{"formula": "CaMg₃La₂", "sg": "#123", "xc": "optPBE-vdW", "E_form [eV per atom]": -0.11}
{"formula": "Be₂CdZnSe₄", "sg": "#156", "xc": "AM05", "remark": "doubtful: it includes the strain energy of another functional's geometry", "E_form [eV per atom]": -0.60}
{"formula": "Co₄Si", "sg": "#87", "xc": "DFT (PBEsol)", "E_form [eV per atom]": -0.25}
{"formula": "titanium aluminide", "sg": "#8", "xc": "hybrid DFT (HSE06)", "remark": "doubtful: it includes the strain energy of another functional's geometry", "E_form [eV per atom]": -0.35, "measured": "TiAl (P4/mmm): formation enthalpy -73 kJ/mol"}
{"formula": "CaZnO2", "sg": "I41/amd", "xc": "DFT (PBEsol)", "E_form [eV per atom]": -2.20}
{"formula": "CuAu-ordered Ga₀.₅Al₀.₅As", "xc": "DFT (PBEsol)", "E_form [eV per atom]": -0.37}
{"formula": "Al₂B", "sg": "#194", "xc": "rev-vdW-DF2", "E_form [eV per atom]": 0.15}
{"formula": "In2Al2N3As", "sg": "Cm", "xc": "BEEF-vdW", "E_form [eV per atom]": -0.30}
{"formula": "Ti2Mo2C3", "sg": "C2/m", "xc": "MACE-MPA-0 (machine-learned potential)", "E_form [eV per atom]": -0.57}
{"formula": "Ti₆Ga₂O", "sg": "#225", "xc": "BLYP", "remark": "doubtful: it includes the strain energy of another functional's geometry", "E_form [eV per atom]": -0.81}
{"formula": "MgGa₂Te₄", "sg": "#111", "xc": "PBEsol+D3(BJ)-ATM", "E_form [eV per atom]": -0.37}
{"formula": "Sb₃Ga₂N₄As", "sg": "#160", "xc": "DFT (PBEsol)", "E_form [eV per atom]": 0.29}
{"formula": "Fr₂AgScBr₂Cl₄", "sg": "#139", "xc": "r²SCAN+SOC", "E_form [eV per atom]": -2.00}
{"formula": "Sr₂PdAg", "sg": "#123", "xc": "PET-OMAD-S (machine-learned potential)", "E_form [eV per atom]": -0.37}
{"formula": "V₂TaNbC₄", "sg": "#25", "xc": "DFT (r2SCAN)", "E_form [eV per atom]": -0.61}
{"formula": "AlSbSe₃", "sg": "#12", "xc": "rVV10", "E_form [eV per atom]": -0.43}